At the DFT (PBEsol) level, the (011) face of SnRhMg₃ (Cmcm) shows a work function Φ of 3.47 eV.
At the DFT (r2SCAN) level, CoMn₂Ge (Imm2) shows a largest site-resolved magnetic moment of 3.51 Bohr magnetons, a μ_0M_s of 0.00 T, an abs((N_↑ − N_↓)/(N_↑ + N_↓)) at EF of 0.00 % and a FM stabilisation energy against the most favourable competing order of -44 meV per magnetic atom. In experiments on CoMn2Ge (F-43m), the saturation moment per atom is 0.7475 μB (polycrystal, 5 K, SQUID).
According to r²SCAN+rVV10, L12 Au₃Ag (Pm3̄m) has an incompressibility of 153 GPa.
According to DFT (r2SCAN), the (112) surface of YNiAl5 (P4/mmm) (slab: large) has an E_ads(H) from r2SCAN of -0.50 eV.
According to HSE06+D3, HgTe (F4̄3m) has a cell volume per atom of 33.5 A^3/atom. Experimentally, it has a volume of 33.70 Å³/atom (diffraction).
At the DFT (r2SCAN) level, the (311) face of TiNi₂Si (Fm3̄m) (non-spin-polarized) shows an E_surf of 2.01 J m⁻².
According to r²SCAN+rVV10, Sm2BiO2 (I4/mmm) has a formation energy of -2.94 eV atom⁻¹.
At the DFT (r2SCAN) level, the (331) face of RhH₂ (Fm3̄m) shows a work function Φ of 4.89 eV.
At the r²SCAN+rVV10 level, the (211) face of antiperovskite InTi₃N shows an E_surf of 2.28 J m⁻².
According to r²SCAN+rVV10, NbCu₂KSe₄ (Ama2) has a formation energy of -0.84 eV atom⁻¹.
According to QSGW, Ag₂GeTe₂Se (Cmc2₁) has an Eg^dir (QSGW) of 0.96 eV.
At the r²SCAN+rVV10 level, ZrGeTe (P4/nmm) shows a net spin moment of 0.00 μB/atom.
According to hybrid DFT (HSE06), Ga₂AgLiS₄ (I4̄) has a formation energy of -0.90 eV atom⁻¹.
According to r²SCAN+rVV10, the (111) face of Cd₂Zr₄N (Fd3̄m) has an E_surf of 1.78 J m⁻².
At the an estimate of Ce³⁺'s light (r²SCAN+U ΔSCF and a learned potential's force constants) level, AlCaSr₂O₄F (Ima2) shows an estimated Stokes shift of the Ce³⁺ emission of 0.15 eV and an estimated PL linewidth of each Ce(III) doublet component at T = 300 K of 153 meV.
At the r²SCAN+rVV10 level, ZnCd₂S₃ (Cc) shows a net spin moment of 0.00 μB/atom.